Computed values

tetragonal Li2Ti2Sb2O (I4/mmm, #139)
functional: r2SCAN+rVV10
G-modulus: 35 GPa
modulus of elasticity: 88 GPa

orthorhombic Al7ZrTa16O48 (Fmmm, #69)
functional: r2SCAN
G-modulus: 122 GPa
modulus of elasticity: 316 GPa

Al31RuO48 (R3)
functional: r2SCAN
G-modulus: 154 GPa
modulus of elasticity: 386 GPa

monoclinic Ta5Os (C2/m, #12)
functional: r2SCAN
G-modulus: 91 GPa
modulus of elasticity: 242 GPa

Zr5Sb3Se (P63/mcm)
functional: PBEsol
G-modulus: 57 GPa
modulus of elasticity: 149 GPa

Sc6TcPd5 (Cmmm)
functional: r2SCAN
G-modulus: 40 GPa
modulus of elasticity: 109 GPa

tetragonal LaIr2Zn2 (P4/mmm, #123)
functional: r2SCAN
G-modulus: 32 GPa
modulus of elasticity: 90 GPa

monoclinic Mn2VSbO6 (P21/c, #14)
functional: r2SCAN+U
G-modulus: 84 GPa
modulus of elasticity: 219 GPa

tetragonal Co2Al3 (I4/mmm, #139)
functional: r2SCAN
G-modulus: 101 GPa
modulus of elasticity: 251 GPa

orthorhombic mercury(II) bromide iodide (Cmc21, #36)
functional: r2SCAN+rVV10
G-modulus: 6 GPa
modulus of elasticity: 14 GPa

cubic Ba2AuBi (Fm-3m, #225)
functional: r2SCAN
G-modulus: 16 GPa
modulus of elasticity: 42 GPa

triclinic AgFe2Mo3O12 (P-1, #2)
functional: r2SCAN+U
G-modulus: 26 GPa
modulus of elasticity: 66 GPa

hexagonal CaNi4B (P6/mmm, #191)
functional: PBEsol
G-modulus: 69 GPa
modulus of elasticity: 181 GPa

monoclinic Sr2InF7 (P21/c, #14)
functional: r2SCAN
G-modulus: 36 GPa
modulus of elasticity: 94 GPa

Pd2AgBi (Pmma)
functional: r2SCAN+rVV10
G-modulus: 27 GPa
modulus of elasticity: 75 GPa

orthorhombic BaB2S3O13 (Pnma, #62)
functional: r2SCAN
G-modulus: 25 GPa
modulus of elasticity: 60 GPa

orthorhombic GaIr3O8 (Immm, #71)
functional: r2SCAN
G-modulus: 108 GPa
modulus of elasticity: 285 GPa

triclinic Zr7SiO16 (P1, #1)
functional: r2SCAN
G-modulus: 62 GPa
modulus of elasticity: 163 GPa

tetragonal Zr4PtGa (P4/mcc, #124)
functional: r2SCAN
G-modulus: 29 GPa
modulus of elasticity: 81 GPa

1T-zirconium ditelluride
functional: r2SCAN+rVV10
G-modulus: 21 GPa
modulus of elasticity: 49 GPa

CuAl2-type dimolybdenum boride
functional: r2SCAN
G-modulus: 159 GPa
modulus of elasticity: 406 GPa

2H-silicon carbide
functional: r2SCAN+rVV10
G-modulus: 201 GPa
modulus of elasticity: 467 GPa
experiment: SiC (phase not stated): shear modulus 174 GPa; SiC (α, P63mc): Young's modulus 420 GPa (ceramic, pressureless sintered, about 96-99% dense, with sintering additives)

orthorhombic Hf4NiN2 (Cmcm, #63)
functional: r2SCAN
G-modulus: 124 GPa
modulus of elasticity: 311 GPa

tetragonal LuAg2 (I4/mmm, #139)
functional: r2SCAN+rVV10
G-modulus: 41 GPa
modulus of elasticity: 107 GPa

rutile hafnium oxide (P42/mnm, #136)
functional: r2SCAN
G-modulus: 109 GPa
modulus of elasticity: 281 GPa
experiment: HfO2 (P21/c): shear modulus 109.2 GPa (powder, sonic resonance at room temperature); HfO2 (monoclinic, P21/c): Young's modulus 240 GPa (298 K)

rhombohedral ScGa3S6 (R3, #146)
functional: r2SCAN
G-modulus: 27 GPa
modulus of elasticity: 73 GPa

cubic PtAlGe (F-43m, #216)
functional: r2SCAN
G-modulus: 31 GPa
modulus of elasticity: 87 GPa

cubic Pb6SnO8 (F-43m, #216)
functional: r2SCAN
G-modulus: 13 GPa
modulus of elasticity: 34 GPa

trigonal BaCa2O3 (P-3m1, #164)
functional: r2SCAN
G-modulus: 58 GPa
modulus of elasticity: 146 GPa

Y2Mn2O7 (Fd-3m)
functional: r2SCAN+U+rVV10
G-modulus: 123 GPa
modulus of elasticity: 308 GPa

orthorhombic BaGeN2 (Cmce, #64)
functional: r2SCAN
G-modulus: 28 GPa
modulus of elasticity: 77 GPa

rhombohedral CdIn4P4S (R3m, #160)
functional: r2SCAN+rVV10
G-modulus: 30 GPa
modulus of elasticity: 78 GPa